We ran HSE06 on W3Si4 (space group I4/mmm, #139) and found that its softest optical mode frequency at q = 0 (negative if unstable) is 132.7 cm-1.

We ran optB86b-vdW on Cu2SnSb (space group P-6m2, #187) and found that its V/N is 19.3 Å3/atom.

We ran MACE-MPA-0 (machine-learned potential) on KFePb2O6 (space group R3) (remark: not the ground state; doubtful: it relaxed to a cell whose proportions differ from the given one's by over 8%) and found that its bulk modulus is 83 GPa.

When Cd2HgZnSe4 (space group Cm, #8) (biaxially strained by -1.6% in the (001) plane) is calculated with LDA, the V/N is 25.8 Å3/atom.

When sulfurous anhydride (SO2) (space group P212121, #19) (applied [001]–[010] shear of +4.5%) is calculated with rVV10, the total energy per atom referenced to zero strain is 1.084 meV/atom and the shear component of the stress tensor is 0.452 GPa.

We ran PBEsol on zinc fluorotitanate (ZnTiF6) (space group Fm-3m, #225) (biaxially strained by +1.5% in the (001) plane) and found that its V/N is 15.0 Å3/atom.

When InAl2N3 (space group Cmc21, #36) is calculated with PBEsol, the bulk modulus is 179 GPa.

When WFe4 (space group Fmmm) is calculated with HSE06, the calculated VBM–CBM gap is 0.00 eV.

When TaVTi4Ga2 (space group I4/mmm, #139) (biaxially strained by -2% in the (001) plane) is calculated with PBEsol+DMFT, the largest screened d-shell local moment in the paramagnetic phase is 1.244 μB, the largest instantaneous d-shell magnetic moment is 2.201 μB and the quasiparticle mass enhancement is 1.646.

When Li2GaAlO4 (space group I-4) is calculated with HSE06 (remark: without LO-TO splitting), the highest Γ-point phonon frequency is 743 cm-1.

We ran MACE-MPA-0+D3(BJ) (machine-learned potential) on Zn3CdO2S2 (space group C2, #5) and found that its shear modulus (VRH average) is 26.71 GPa, its VRH-averaged elastic modulus E is 72.99 GPa, its maximum phonon frequency at Γ (simulation cell) is 440.2 cm-1, its ΔE_mix vs. I-42d Cd2OS and I-42d Zn2OS is -2.138 meV/atom, its Poisson's ratio (Hill) is 0.366 and its longitudinal wave velocity of the polycrystalline aggregate is 4.969 km s⁻¹.

When VW2TiSi8 (space group P4/mmm, #123) is calculated with r²SCAN, the formation enthalpy is -0.35 eV atom⁻¹.

When Cs2PtCl2Br2 (space group Pmm2, #25) (biaxially strained by -3% in the (001) plane) is calculated with vdW-DF3-opt2, the total energy per atom referenced to zero strain is 6.328 meV/atom and the mean in-plane stress (negative in compression) is -0.878 GPa.

When AgAuIn2 (space group Amm2, #38) (constrained to the AgZnIn2 lattice) is calculated with rev-vdW-DF2, the density of states within about 0.2 eV of the Fermi energy is 0.346 states/eV per atom.

We ran GFN1-xTB (tight binding) on B7N5As2 (space group I-4m2, #119) and found that its V/N is 7.9 Å3/atom.

When beta-trisilicon tetranitride (space group P63/m, #176) is calculated with PET-OMat-S (machine-learned potential), the lattice thermal conductivity (κ_xx + κ_yy + κ_zz)/3 at 300 K is 150.7 W/m-K, the phonon thermal conductivity perpendicular to the c-axis at 300 K is 105.8 W/m-K, the lattice thermal conductivity κ_L along c at 300 K is 240.4 W/m-K and the average lattice thermal conductivity of the isotopically pure crystal at 300 K is 157.3 W/m-K. Experimentally, it has a thermal conductivity of 30 W/(m K) (ceramic, hot-pressed, average of commercial grades), a thermal conductivity of 69 W/(m K) (in the basal plane, 300 K) and a thermal conductivity of 180 W/(m K) (β, single crystal, along c, single grain within a sintered ceramic, thermoreflectance microscopy).

We ran vdW-DF-cx on Hf2Ni (space group I4/mcm, #140) (remark: without LO-TO splitting) and found that its highest Γ-point phonon frequency is 194 cm-1.

When MgCdZnO3 (space group P3m1) (-1% biaxial strain in the (0001) plane) is calculated with r²SCAN, the lattice thermal conductivity (κ_xx + κ_yy + κ_zz)/3 at 300 K is 16.79 W/m-K, the phonon thermal conductivity perpendicular to the c-axis at 300 K is 21.27 W/m-K, the lattice thermal conductivity κ_L along c at 300 K is 7.827 W/m-K and the average lattice thermal conductivity of the isotopically pure crystal at 300 K is 17.91 W/m-K.

We ran r2SCAN+SOC on Pt2CuLi (space group Pmmm) and found that its formation enthalpy is -0.30 eV atom⁻¹.

When RbKNa2SeS (space group Imm2, #44) is calculated with r2SCAN+D4 (remark: doubtful: it includes the strain energy of another functional's geometry), the formation enthalpy is -1.30 eV atom⁻¹.

When TiCo4Al3 (space group I4/mmm, #139) is calculated with AM05, the calculated VBM–CBM gap is 0.00 eV.

We ran PBEsol on HfTi2Os3Al6 (space group Imm2, #44) and found that its formation enthalpy is -0.48 eV atom⁻¹.

We ran rVV10 on Hf3S2 (space group I4/mmm, #139) and found that its density of states within about 0.2 eV of the Fermi energy is 0.317 states/eV per atom, its shear modulus (VRH average) is 63.12 GPa, its VRH-averaged elastic modulus E is 153.6 GPa, its elastic modulus C11 is 216.5 GPa, its elastic modulus C12 is 116.5 GPa and its elastic modulus C13 is 55.24 GPa.

When Cs2SrRuO6 (space group Fm-3m, #225) is calculated with HSEsol, the V/N is 16.0 Å3/atom.

We ran LDA on Sc2SeS (space group R-3m, #166) and found that its density of states within about 0.2 eV of the Fermi energy is 0.481 states/eV per atom and its avg. Fermi velocity v_F is 4.434 10⁵ m/s.

We ran PBEsol on zinc telluride (ZnTe) (space group P63mc, #186) (at 2 GPa) and found that its V/N is 26.9 Å3/atom. Experimentally, ZnTe (F-43m) at ambient pressure has a volume of 28.08 Å³/atom (diffraction).

When In6P2AsSb3 (space group P3m1, #156) is calculated with r²SCAN, the formation enthalpy is -0.26 eV atom⁻¹.

When RuPtAl2 (space group P4/mmm, #123) is calculated with SG4, the density of states within about 0.4 eV of the Fermi energy is 0.197 states/eV per atom and the ΔE_mix vs. Pm-3m RuAl and Pm-3m PtAl is -146.5 meV/atom.

We ran PBEsol on LaTiSi3 (space group P63/mmc, #194) and found that its shear modulus (VRH average) is 78.94 GPa, its VRH-averaged elastic modulus E is 190.8 GPa, its elastic modulus C11 is 233.7 GPa, its elastic modulus C12 is 75.31 GPa, its elastic modulus C13 is 45.29 GPa and its elastic modulus C33 is 193.2 GPa.

When Ag4SnBi (space group F-43m) is calculated with PBEsol (remark: without LO-TO splitting), the highest Γ-point phonon frequency is 223 cm-1.

When BaSr2Pb3Se5S (space group P1, #1) is calculated with PBEsol, the longitudinal wave velocity of the polycrystalline aggregate is 3.636 km s⁻¹, the S-wave velocity of the polycrystalline material is 2.041 km s⁻¹ and the Debye temperature from elastic wave velocities is 218.5 K.

We ran GFN1-xTB (tight binding) on Pb4ZnTeSe4 (space group I4/m, #87) and found that its V/N is 26.5 Å3/atom.